DFT results

At the r²SCANh level, spinel cadmium chromium sulfide shows a computed direct band gap of 2.13 eV. According to GLLB-SC, BaPd(IO$_3$)$_4$ (P1, triclinic) (on the r2SCAN structure) has a computed direct band gap of 3.61 eV. As measured, it has a band gap of 1.97 eV (UV-vis diffuse reflectance). According to HSE06+D3, barium nickel fluoride (Cmc2$_1$, orthorhombic) has a volume per atom of 14.4 Å3/atom. Experimentally, it has a volume of 14.59 Å³/atom (296 K, diffraction). According to vdW-DF-cx, Rb(H$_2$SeO$_3$)(HSeO$_3$) (P2$_1$2$_1$2$_1$, orthorhombic) has a computed electronic band gap of 4.10 eV. In the lab, it shows an optical gap of 4.84 eV (single crystal, 293 K, optical absorption edge). According to SCAN, α-beryllium chloride (Ibam, orthorhombic) has a formation energy per atom of -1.67 eV atom⁻¹. When it is measured, the formation enthalpy is -490 kJ/mol (powder, 298 K, reaction calorimetry). According to r²SCAN+rVV10 with independent particles and r²SCAN+rVV10's gap, stibnite antimony sulfide (Pnma, orthorhombic) (on the r2SCAN+rVV10 structure) (remark: at long wavelengths) has an optical index n of 3.52 and an optical anisotropy Δn of 0.606. Experiment gives Sb2S3 (Pnma) a refractive index of 4.49 (stibnite, single crystal, at 589 nm, smaller of two measured principal indices) and a size of the birefringence of 0.22 (stibnite, single crystal, at 656 nm, difference of two measured principal indices). At the vdW-DF-cx level, potassium hexaboride (Pm-3m, cubic) shows a unit cell dimension a of 4.216 Å. When it is measured, a = 4.232 Å. According to LAK, cubic Cs$_2$KMnF$_6$ has a spin moment per Mn atom of 3.27 Bohr magnetons. At the r²SCAN with independent particles and HSE06's gap, where absorption reaches 1 per μm level, strontium thiogallate (Fddd, orthorhombic) (on the r2SCAN structure) shows a computed optical band gap energy of 4.42 eV. In experiments on it, the band gap is 3.93 eV (orthorhombic layered, powder, UV-vis-NIR diffuse reflectance). At the r2SCAN level, diiron phosphide (P-62m, hexagonal) shows a volume per atom of 10.9 Å3/atom. As measured, it has a volume of 10.77 Å³/atom (diffraction). According to CAM-B3LYP, EuCdGeS$_4$ (Ama2, orthorhombic) (on the r2SCAN structure) has a computed electronic band gap of 5.17 eV. Experimentally, EuCdGeS4 (Ama2) has a band gap of 2.5 eV (orthorhombic). According to RPBE, caesium metavanadate (Pbcm, orthorhombic) (remark: it relaxed far from the starting structure) has a computed electronic band gap of 3.07 eV. Measurements on it find an optical gap of 3.4 eV (approximate absorption edge).